formula	symmetry	functional	remark	result	experimental value
trigonal Mn3Se2S4	#156	r2SCAN	the magnetic order is undecided	largest atomic moment 3.10 μB; magnetisation 0.57 T; size of the spin polarisation at Fermi level 94 %; lead of parallel spins over the best other order 1 meV per magnetic atom	-
rhombohedral Bi2FeGaO6	#146	HSE06	-	largest atomic moment 3.96 μB; magnetisation 0.00 T; lead of parallel spins over the best other order -13 meV per magnetic atom	-
orthorhombic Fe2ZrO5	#63	r2SCAN+U	-	largest atomic moment 3.91 μB; magnetisation 0.00 T; lead of parallel spins over the best other order -98 meV per magnetic atom	-
C14 ScFe2	-	r2SCAN	-	largest atomic moment 2.49 μB; magnetisation 0.91 T; size of the spin polarisation at Fermi level 50 %; lead of parallel spins over the best other order 102 meV per magnetic atom	net moment 0.773 μB/atom (at 4 K, from magnetisation isotherms, on a powder)
trigonal NbVCl6	#162	r2SCAN+U+rVV10	the magnetic order is undecided	largest atomic moment 2.30 μB; magnetisation 0.12 T; lead of parallel spins over the best other order 0.0 meV per magnetic atom	-
tetragonal Cs3CoF5	#140	HSE06	-	largest atomic moment 2.52 μB; magnetisation 0.17 T; lead of parallel spins over the best other order 0.0 meV per magnetic atom	-
orthorhombic Bi2Fe2Al2O9	#55	r2SCAN+U	-	largest atomic moment 3.73 μB; magnetisation 0.00 T; lead of parallel spins over the best other order -119 meV per magnetic atom	-
cubic MnIn4	#229	r2SCAN	-	largest atomic moment 3.16 μB; magnetisation 0.00 T; size of the spin polarisation at Fermi level 0.00 %; lead of parallel spins over the best other order -208 meV per magnetic atom	-
triclinic Fe3Sn2Ge3	#2	r2SCAN	-	largest atomic moment 2.60 μB; magnetisation 0.58 T; size of the spin polarisation at Fermi level 17 %; lead of parallel spins over the best other order 21 meV per magnetic atom	-
trigonal Mn3Nb6O11	#164	r2SCAN+U	the magnetic order is undecided	largest atomic moment 4.21 μB; magnetisation 0.00 T; lead of parallel spins over the best other order -29 meV per magnetic atom	-
rhombohedral BiNi2ScO6	#146	r2SCAN	-	largest atomic moment 1.59 μB; magnetisation 0.00 T; lead of parallel spins over the best other order -53 meV per magnetic atom	-
monoclinic VSe4I	#15	r2SCAN+D4	-	largest atomic moment 0.80 μB; magnetisation 0.00 T; size of the spin polarisation at Fermi level 0.00 %; lead of parallel spins over the best other order -22 meV per magnetic atom	-
tetragonal TiV2O6	#136	r2SCAN+U	-	largest atomic moment 0.83 μB; magnetisation 0.26 T; lead of parallel spins over the best other order 5 meV per magnetic atom	-
tetragonal Rb2CoF4	#139	r2SCAN	-	largest atomic moment 2.58 μB; magnetisation 0.00 T; lead of parallel spins over the best other order -50 meV per magnetic atom	-
trigonal Ti6Sn2N	#164	r2SCAN	the magnetic order is undecided	largest atomic moment 0.23 μB; magnetisation 0.00 T; size of the spin polarisation at Fermi level 0.00 %; lead of parallel spins over the best other order -3 meV per magnetic atom	-
rhombohedral perovskite LaCuO3	-	r2SCAN+U	-	largest atomic moment 0.79 μB; magnetisation 0.00 T; lead of parallel spins over the best other order -184 meV per magnetic atom	-